Ag2HgSnSe4 in Pmn21 was studied in GGA-PBEsol, where its incompressibility equals 51 GPa.
Sr2SnSe4 in Ama2 was studied in r²SCAN, where its incompressibility equals 30 GPa.
Within r²SCAN, PtGaSn in F-43m is found to have an incompressibility of 118 GPa.
Within r²SCAN, Zr2AgCd in P4/mmm is found to have an incompressibility of 93 GPa.
Na3Ba7Pt2 in Cmmm was studied in r²SCAN, where its incompressibility equals 14 GPa.
Within r2SCAN+D4, Y4N3 in R-3m is found to have an incompressibility of 116 GPa.
Within r2SCAN+rVV10, Mg24Zn7MnTe32 in P-43m is found to have an incompressibility of 41 GPa.
Within r2SCAN+rVV10, NASICON Nb2(PO4)3 is found to have an incompressibility of 77 GPa.
SrCaAg in C2/m was studied in r²SCAN, where its incompressibility equals 22 GPa.
Lu2SiO5 in P21/c was studied in r2SCAN+rVV10, where its incompressibility equals 126 GPa. In the lab, Lu2SiO5 (C2/c) shows a bulk modulus of 113 GPa (polycrystal, 295 K, impulse excitation).
Y2Sc3Rh2 in C2/m was studied in GGA-PBEsol, where its incompressibility equals 71 GPa.
Within r²SCAN, Bi(N3)3 in P-1 is found to have an incompressibility of 19 GPa.
Within r²SCAN, MgCu3Au4 in I4/mmm is found to have an incompressibility of 137 GPa.
Within r²SCAN, MnCo2Sn3 in Cmmm is found to have an incompressibility of 98 GPa.
Ni4Cu3Si in I4/mmm was studied in r²SCAN, where its incompressibility equals 204 GPa.
PdAl in R-3 was studied in r²SCAN, where its incompressibility equals 166 GPa.
Within r²SCAN, BaAg3Cd2 in Cmmm is found to have an incompressibility of 55 GPa.
CsCl-type IrGa in Pm-3m was studied in r²SCAN, where its incompressibility equals 246 GPa.
Within r2SCAN+rVV10, GdCuZn2 in Cmcm is found to have an incompressibility of 89 GPa.
Within r²SCAN, CdGa2S4 in C2/m is found to have an incompressibility of 29 GPa.
Within r2SCAN+rVV10, GaSiSe in R-3m is found to have an incompressibility of 41 GPa.
Ti2AlSb3 in P-4m2 was studied in r²SCAN, where its incompressibility equals 98 GPa.
Within r²SCAN, BaMg10Al2 in Fmmm is found to have an incompressibility of 39 GPa.
Within r²SCAN, Ba2La2O5 in Pbam is found to have an incompressibility of 70 GPa.